Compound  Space group  Case  Method  Remark  Result  experiment
GaAlNP  P3m1  -3% uniaxial strain along [11-20], other dimensions held  PBEsol  -  E(ε) − E(0) 7.633 meV atom⁻¹; σ_uniaxial (tensile > 0) -5.399 GPa  -
Sc2In2AlN5  I4mm  +0.8% uniaxial strain along [001]  PET-OMat-S (machine-learned potential)  -  atomic volume 12 Å^3/atom  -
cubic Li3Sb  Fm-3m  -  r2SCAN  -  bulk modulus B 34 GPa  -
tetragonal Mn3Co3GaGe  P4mm  -  PBE  -  net magnetization 1.2 Bohr magnetons per atom  -
SnBiInTe4  -  sheet, +1.5% biaxial strain in its plane  LDA  -  directionally averaged hole effective mass (harmonic mean) 0.219 mₑ; E(ε) − E(0) 3.363 meV atom⁻¹; avg. in-plane σ2D (tension > 0) 1.491 N/m  -
LaCu3Pt2  P6/mmm  -1.6% uniaxial strain along [1-100]  PBEsol  -  atomic volume 16 Å^3/atom  -
La2FeNiGa4  Amm2  +2.4% biaxial strain in the (001) plane  PBE  -  maximum first-shell bond length around gallium 2.627 Å; perpendicular strain ε⊥ along the (001) normal -1.526 %  -
D023 HfAl3  -  -2% uniaxial deformation along [001]  PBE  -  near-Fermi-level density of states (DOS, window half-width ≈ 0.2 eV) 0.290 states/eV per atom  -
orthorhombic W3MoSe6Te2  Pmm2  -  rSCAN  -  average electron effective mass 0.65 mₑ  -
cubic Gd4Ir6RhGe6  Im-3m  -  PBE+U  -  formation enthalpy -0.8 eV/atom  -
YLuCl6  C2  -1% uniaxial strain along [100]  PBE+D3(BJ)  without LO-TO splitting  maximum zone-center phonon frequency (no LO-TO splitting) 262 cm^-1  -
fluorite-type CoSi2  Fm-3m  -  SevenNet-l3i5 (machine-learned potential)  -  atomic volume 13 Å^3/atom  volume = 12.87 Å³/atom (diffraction)
monoclinic ZnGeO2  C2/m  at p = 6 GPa  rev-vdW-DF2  -  atomic volume 11 Å^3/atom  -
GeSn2N4  Pm  -  PBE  -  atomic volume 16 Å^3/atom  -
rock-salt CdS  Fm-3m  -  CHGNet 0.3.0 (machine-learned potential)  -  longitudinal wave speed cL in a polycrystal 4.094 km/s; polycrystalline transverse sound velocity 1.661 km/s; Debye temperature from elastic constants 203.5 K  CdS (wurtzite, P63mc): longitudinal speed of sound = 4.24 km/s, transverse speed of sound = 1.84 km/s, Debye temperature = 219.32 K (from elastic constants)
rhombohedral NiHfO3  R-3  -  PBEsol  -  net magnetization 0.4 Bohr magnetons per atom  -
C11b MoSi2  -  -  PBEsol+SOC  -  near-Fermi-level density of states (DOS, window half-width ≈ 0.2 eV) 0.089 states/eV per atom  -
cubic MnSi  Pm-3m  -  MACE-MPA-0 (machine-learned potential)  -  atomic volume 11 Å^3/atom  MnSi (P213): volume = 11.82 Å³/atom (diffraction)
tetragonal PtS  -  (100) plane strained biaxially by +0.5%  PBEsol  -  E(ε) − E(0) 0.842 meV atom⁻¹; half-trace of the in-plane stress tensor (compression negative) 1.513 GPa  -
HfSnS4  -  2D slab  r2SCAN  -  ionization energy 6.9 eV  -
monoclinic MgZn2O3  C2/m  ordered, space group C2/m, 50% unlike pairs  PBEsol  -  formation enthalpy -1.8 eV/atom  -
Pb2SSe  C2/m  -  LDA  -  mass density 8.280 g/cm^3; average nearest-neighbor distance 2.956 Å  -
monoclinic In2GaTe2S2  Pm  +3% uniaxial deformation along [100]  PBE+D3(BJ)  -  maximum first-shell bond length around gallium 3.130 Å; ⟨ε⊥⟩ -0.768 %  -
Bi3AsSeTe5  Cm  -  PBEsol  -  atomic volume 32 Å^3/atom  -
hexagonal Ta5N6  P6_3/mcm  -  PET-OMat-S (machine-learned potential)  -  atomic volume 11 Å^3/atom  volume = 10.92 Å³/atom (diffraction)
tetragonal FePdNiPt  P4/mmm  (001) plane strained biaxially by +2.4%  EAM (force field)  -  atomic volume 13 Å^3/atom  -
rhombohedral Sc3Al2N5  R-3m  applied [1-100]–[0001] shear of +4.5%  PBEsol  doubtful: the gap is so narrow that the bands may be inverted  average electron effective mass 0.33 mₑ  -
rhombohedral InAlAsSb  R3m  applied [0001]–[11-20] shear of +4.5%  PBEsol  doubtful  near-Fermi-level density of states (DOS, window half-width ≈ 0.2 eV) 0.042 states/eV per atom  -
Mg2PBr  P-6m2  -  LDA  -  calculated E_gap 0.6 eV  -
orthorhombic Ti3ZrO8  Cmmm  -  PBEsol  -  formation enthalpy -3.0 eV/atom  -
tetragonal LaMn2Ge2  I4/mmm  -  LDA  -  near-Fermi-level density of states (DOS, window half-width ≈ 0.2 eV) 0.642 states/eV per atom; spin polarization near EF -7.04 %; largest on-site spin moment 1.738 μ_B  ordered moment = 3.13 μB (ThCr2Si2-type tetragonal, for Mn, 28 K, powder neutron diffraction)
trigonal Al4TeSeS2  P3m1  -  PBE+D3  -  atomic volume 25 Å^3/atom  -